ordered W0.75Mo0.25SSe (space group Pm), uniaxially strained by +1.5% along [010]
functional: r2SCAN+rVV10
computed E_g (direct): 1.368 eV

chalcopyrite CuGaSe2 (space group I-42d), -1% uniaxial strain along [001]
functional: DFT-PBEsol
volume per atom: 21.4 A^3/atom
measured: unstrained CuGaSe2 (I-42d): volume 21.76 Å³/atom (293 K, diffraction)

Hf1 Pt1 Si1 (space group F-43m)
functional: DFT-PBE
elastic tensor component C44: 80.05 GPa
ν_H: 0.323
v_L (polycrystal): 4.599 km s⁻¹
transverse elastic wave velocity in the polycrystal: 2.351 km s⁻¹
elastic-constant Debye temperature T_D: 293.9 K

Au3 Pd1 (space group I4/mmm), uniaxially strained by +1.5% along [001]
functional: vdW-DF-cx
N(E) within ~0.2 eV of E_F: 0.334 states/eV per atom
Fermi velocity averaged over the Fermi surface: 8.975 10⁵ m/s

Ni3 Zn4 (space group C2/m)
functional: MACE-MPA-0 (machine-learned potential)
volume per atom: 14.6 A^3/atom

Br4 Cu1 Fe1 (space group Cmmm)
functional: DFT-PBE
remark: doubtful: it includes the strain energy of another functional's geometry
E_f: -0.44 eV atom⁻¹

As1 Cl1 Mn1 Pd1 (space group P3m1), at p = 4 GPa
functional: DFT-PBEsol
volume per atom: 16.1 A^3/atom

Bi1 Ge1 Sb1 Te4 (space group I-4m2)
functional: DFT-PBE
E_f: -0.03 eV atom⁻¹

Co3 Ge1 Si2 Ti3 (space group P-62m)
functional: SevenNet-l3i5 (machine-learned potential)
E_f: -0.75 eV atom⁻¹

Mn2SeSO8 (space group Amm2), spins alternating (100) planes
functional: DFT (r2SCAN)
magnetic moment: 0.00 Bohr magnetons per atom

Ba3ZrTi2O9 (space group P4mm)
functional: MACE-MPA-0+D3(BJ) (machine-learned potential)
E_f: -3.35 eV atom⁻¹

ordered Sn0.5Ge2.5N4 (space group F-43m)
functional: PET-MAD-S 1.6 (machine-learned potential)
VRH shear modulus G: 141.2 GPa
Young's modulus E in the Hill approximation: 349.4 GPa
elastic tensor component C11: 333.3 GPa
elastic tensor component C12: 166.4 GPa
elastic tensor component C44: 200.8 GPa
ν_H: 0.238